Calculated properties

When LiCaNp2O8 (No. 12) is calculated with DFT (r2SCAN), the average volume per atom is 13.7 Å³ per atom.
When CrPd2Ag (P4/mmm) is calculated with DFT (r2SCAN), the average volume per atom is 15.4 Å³ per atom.
We ran r2SCAN+rVV10 on Ba4HfS6 (No. 167) and found that its average volume per atom is 28.2 Å³ per atom.
We ran DFT (r2SCAN) on HfTiSb (No. 129) and found that its average volume per atom is 20.1 Å³ per atom.
When Mg8Sn2Si (No. 12) is calculated with DFT (r2SCAN), the average volume per atom is 23.0 Å³ per atom.
We ran DFT (r2SCAN) on La3Pt2Zn9 (No. 71) and found that its average volume per atom is 19.0 Å³ per atom.
We ran DFT (r2SCAN) on YSc5S6 (No. 12) and found that its average volume per atom is 18.3 Å³ per atom.
We ran DFT (r2SCAN) on LiSrB9O15 (No. 161) and found that its average volume per atom is 11.0 Å³ per atom. Experimentally, LiSrB9O15 (R3c) has a volume of 10.98 Å³/atom (diffraction).
When Nb3Ga2N (P4132) is calculated with DFT (r2SCAN), the average volume per atom is 14.3 Å³ per atom.
When Ba2Cu2O5 (Pbam) is calculated with DFT (r2SCAN), the average volume per atom is 13.9 Å³ per atom.
We ran DFT (r2SCAN) on Ni3RhPd (P-1) and found that its average volume per atom is 12.3 Å³ per atom.
When YMoON2 (No. 1) is calculated with DFT (r2SCAN), the average volume per atom is 11.9 Å³ per atom.
We ran DFT (r2SCAN) on LiHoSn (No. 186) and found that its average volume per atom is 22.7 Å³ per atom.
When Ca(HF2)F (No. 64) is calculated with DFT (r2SCAN), the average volume per atom is 10.6 Å³ per atom.
When Sr2Sc2Ge2O (No. 139) is calculated with DFT (r2SCAN), the average volume per atom is 22.6 Å³ per atom.
When LiMgPdSb (No. 216) is calculated with DFT (r2SCAN), the average volume per atom is 17.2 Å³ per atom.